Computed values

Compound, Space group, System, Functional, Remark, Result, experiment
hexagonal Ni1 Tl3 Tm8, P63mc, -, DFT (PBE), -, unit-cell parameter a 10.27 angstrom; c 6.942 angstrom, -
monoclinic In6 N5 P1, Cm, -, DFT (PBEsol), -, mean first-shell distance at the In site 2.209 angstrom, -
orthorhombic In2O3 (diindium trioxide), Pnma, -, DFT (PBE), -, average volume per atom 12.7 Å^3/atom, In2O3 (R-3c): volume 12.61 Å³/atom (diffraction)
tetragonal Nb1 O4 W1, I-4m2, uniaxial strain ∥ [100]: +2.25%, DFT-LDA, -, c 8.313 angstrom; density 8.632 g cm⁻³; average distance from each atom to its closest neighbor 1.978 angstrom; d_min(O–first shell) 1.961 angstrom; maximum distance from O to its first-shell neighbors 2.124 angstrom; strain averaged over the two transverse directions -0.230 %, -
hexagonal Cr1 Fe1 P2 Pd2, P-62m, constrained to the CrFeNi2P2 lattice, DFT (PBEsol), -, magnetization M 0.52 Bohr magnetons per atom, -
rhombohedral MgSiN2 (magnesium silicon nitride), R3m, -1.5% isotropic strain within the (0001) plane, DFT-LDA, -, computed bandgap 1.53 eV, unstrained MgSiN2 (Pna21): band gap 5.6 eV (X-ray emission and absorption)
rhombohedral Al1 Fe2 La1 O6, R3, -, mBJ, -, magnetization M 0.00 Bohr magnetons per atom, -
HfZr2O6, P-3m1, -, DFT (PBEsol), -, hole conductivity effective mass (directional harmonic mean) 0.703 m₀, -
MoS2 (moly disulfide), -, sheet, DFT-LDA, -, computed lowest direct band-gap energy E_dir 1.880 eV, -
cubic indium mononitride, -, "ε = +3% along [110], all other strain components zero", HSE06 hybrid DFT, -, computed bandgap 0.35 eV, "unstrained InN (zincblende, F-43m): band gap 0.61 eV (direct)"
α-gallium mononitride, -, uniaxial strain ∥ [0001]: -1.5%, GW (G0W0 from PBE), -, computed lowest direct band-gap energy E_dir 3.164 eV, "unstrained GaN (wurtzite, P63mc): band gap 3.45 eV (298 K)"
Zn7S5Se2, R3m, -, PET-OMat-S+D3(BJ) (machine-learned potential), -, bulk modulus B 72 GPa, -
orthorhombic Al3 As2 In1 P2, Pmm2, uniaxial strain ∥ [100]: -1.6%, PBEsol+D3, -, hole conductivity effective mass (directional harmonic mean) 0.247 m₀, -
4H-germanium, -, "+4.5% equibiaxial strain in (0001), other strain components zero", DFT (PBEsol), -, "E_strained − E_unstrained 39.77 meV atom⁻¹; average in-plane normal stress (+ tensile, − compressive) 6.053 GPa", -
SnAl2HfO6, P4/mmm, -, DFT (PBE), doubtful, hole conductivity effective mass (directional harmonic mean) 0.393 m₀, -
trigonal Hf1 Pd2 Se2 Te4, P3m1, +1.6% isotropic strain within the (0001) plane, rSCAN, -, "near-Fermi-level density of states (DOS, window half-width ≈ 0.2 eV) 0.442 states/eV per atom", -
trigonal Al2 Ga1, P-3m1, -, DFT (PBEsol), -, average volume per atom 16.5 Å^3/atom, -
orthorhombic Ca1 O4 Zn3, Amm2, -2% isotropic strain within the (010) plane, DFT-LDA, -, conduction-band effective mass 0.25 m₀, -
monoclinic Cr5 O12 Tl7, C2/m, -, PBE+U, -, maximum local spin moment 3.010 μB, -
rhombohedral C1 Hf2 N1, R-3m, uniaxial strain ∥ [0001]: +2%, CHGNet 0.3.0 (machine-learned potential), -, E_strained − E_unstrained 3.835 meV atom⁻¹; tension-positive uniaxial stress 4.590 GPa, -
cubic HfC (hafnium(IV) carbide), Fm-3m, constrained to the TiC lattice, DFT (PBE), -, bulk modulus B 516 GPa, "unstrained HfC (B1 NaCl, Fm-3m): bulk modulus 242 GPa (298 K)"
rhombohedral Br1 Hg2 P1, R3m, constrained to the Hg2PI lattice, PBE+D3(BJ), -, average distance from each atom to its closest neighbor 2.599 angstrom; average distance from the Br site to its 4 nearest neighbors 3.082 angstrom, -
dhcp Al, P63/mmc, started as P63/mmc, PW91, -, "near-Fermi-level density of states (DOS, window half-width ≈ 0.2 eV) 0.398 states/eV per atom; Fermi velocity averaged over the Fermi surface 13.04 10⁵ m/s", -
cubic As1 Ba1 Ca1 O6 Y1, F-43m, -, DFT (PBEsol), -, hole conductivity effective mass (directional harmonic mean) 1.343 m₀, -
tetragonal Fe3 Pt3 Sc1 Ta1, P-4m2, +2% isotropic strain within the (001) plane, DFT-LDA, -, "near-Fermi-level density of states (DOS, window half-width ≈ 0.2 eV) 0.706 states/eV per atom; near-EF spin polarization -83.78 %; maximum local spin moment 2.154 μB", -
orthorhombic Ge1 O6 Pb2, C222, -, DFT (PBEsol), -, computed bandgap 0.81 eV, -
Ge1 S1 Se1, -, "sheet, constrained to the SnSSe lattice", DFT-LDA, -, computed lowest direct band-gap energy E_dir 0.525 eV, -
orthorhombic Ba1 Zn2, Imma, -, DFT (PBE), -, average volume per atom 28.7 Å^3/atom, -
tetragonal Cu1 Sb2 Si1, P4/mmm, -, DFT (PBEsol), -, average volume per atom 19.5 Å^3/atom, -
HfTe2, -, "sheet, +3% biaxial strain in its plane", PET-OMat-S (machine-learned potential), -, E_strained − E_unstrained 11.49 meV atom⁻¹; average in-plane stress (tensile positive) 1.319 N/m, -
PdNi3Ge4, Pm, -, WC, -, "near-Fermi-level density of states (DOS, window half-width ≈ 0.2 eV) 0.297 states/eV per atom", -
monoclinic Ba2 La1 O6 Ta1, C2/m, -, DFT (PBEsol), -, d_min(Ta–first shell) 2.003 angstrom; maximum distance from Ta to its first-shell neighbors 2.004 angstrom, -